With SevenNet-0 (machine-learned potential), we obtain for SrRh2SiAs (I4mm) a volume of 18.6 Å³/atom.

With r²SCAN, we obtain for SrZnSb2 (I4/mmm) a volume of 28.0 Å³/atom. In experiments on SrZnSb2 (Pnma), the volume is 28.08 Å³/atom (diffraction).